Simulation summary

[SevenNet-l3i5 (machine-learned potential)] K2Na2OCl2 (space group I4/mmm, tetragonal): VRH shear modulus G = 8.00 GPa, Hill Young's modulus E_H = 20.87 GPa, elastic stiffness c11 = 31.00 GPa, elastic stiffness c12 = 4.79 GPa, elastic stiffness c13 = 12.52 GPa, elastic stiffness c33 = 45.34 GPa
[PET-OMat-S (machine-learned potential)] ordered Sc0.875In0.125N (space group C2/m, monoclinic): VRH shear modulus G = 135.3 GPa, Hill Young's modulus E_H = 327.7 GPa
[EAM (force field)] ZrAg5 (space group F-43m): VRH shear modulus G = 36.72 GPa, Hill Young's modulus E_H = 98.82 GPa, elastic stiffness c11 = 145.1 GPa, elastic stiffness c12 = 87.66 GPa, elastic stiffness c44 = 43.29 GPa, Poisson's ratio (Voigt–Reuss–Hill average) = 0.346
[PET-OMat-S (machine-learned potential)] ScAg2In (space group Fm-3m): VRH shear modulus G = 25.86 GPa, Hill Young's modulus E_H = 70.15 GPa, elastic stiffness c11 = 91.57 GPa, elastic stiffness c12 = 76.34 GPa, elastic stiffness c44 = 54.86 GPa, Poisson's ratio (Voigt–Reuss–Hill average) = 0.356
[SevenNet-l3i5 (machine-learned potential)] SrSnHf2O6 (space group P4/mmm): VRH shear modulus G = 79.88 GPa, Hill Young's modulus E_H = 206.2 GPa, elastic stiffness c11 = 327.1 GPa, elastic stiffness c12 = 85.05 GPa, elastic stiffness c13 = 83.52 GPa, elastic stiffness c33 = 319.4 GPa
[PET-OMat-S (machine-learned potential)] ordered In0.25Sc0.75N (space group P4/mmm, tetragonal), at the lattice parameters of YSc3N4: VRH shear modulus G = 110.8 GPa, Hill Young's modulus E_H = 269.0 GPa, elastic stiffness c11 = 327.9 GPa, elastic stiffness c12 = 35.20 GPa, elastic stiffness c13 = 105.2 GPa, elastic stiffness c33 = 261.6 GPa
[PET-MAD-S 1.6 (machine-learned potential)] MgSnCTe (space group R3m, rhombohedral): VRH shear modulus G = 21.23 GPa, Hill Young's modulus E_H = 54.55 GPa, elastic stiffness c11 = 85.95 GPa, elastic stiffness c12 = 27.93 GPa, elastic stiffness c13 = 18.40 GPa, elastic stiffness c33 = 79.45 GPa
[GGA-PBEsol] Al2NP (space group P3m1, trigonal): VRH shear modulus G = 55.51 GPa, Hill Young's modulus E_H = 143.8 GPa, elastic stiffness c11 = 185.8 GPa, elastic stiffness c12 = 79.23 GPa, elastic stiffness c13 = 70.09 GPa, elastic stiffness c33 = 248.7 GPa
[PET-OMAD-S (machine-learned potential)] Zn3Al2Ge3N8 (space group Cmm2, orthorhombic): VRH shear modulus G = 82.30 GPa, Hill Young's modulus E_H = 212.5 GPa
[GFN1-xTB (tight binding)] ordered Si0.5Sn0.5 (space group Pmma, orthorhombic): VRH shear modulus G = 22.95 GPa, Hill Young's modulus E_H = 62.08 GPa, Poisson's ratio (Voigt–Reuss–Hill average) = 0.352, empirically estimated Vickers hardness = 3.466 GPa, longitudinal acoustic velocity (polycrystalline average) = 4.715 km s⁻¹, shear sound speed (polycrystalline) = 2.250 km s⁻¹
[GGA-PBE] B20 CoSi (space group P213, cubic): VRH shear modulus G = 117.0 GPa, Hill Young's modulus E_H = 298.2 GPa, elastic stiffness c11 = 368.0 GPa, elastic stiffness c12 = 145.5 GPa, elastic stiffness c44 = 121.0 GPa; vs measured: C11 = 345.3 GPa (single crystal, 300 K), C12 = 131.3 GPa (single crystal, 300 K), C44 = 115.9 GPa (single crystal, 300 K)
[SevenNet-l3i5 (machine-learned potential)] Hf2Zr2TiSe10 (space group R-3m, rhombohedral) (remark: doubtful: it relaxed to a cell whose proportions differ from the given one's by over 8%): VRH shear modulus G = 30.90 GPa, Hill Young's modulus E_H = 82.29 GPa, elastic stiffness c11 = 228.5 GPa, elastic stiffness c12 = 76.81 GPa, elastic stiffness c13 = 61.45 GPa, elastic stiffness c33 = 60.83 GPa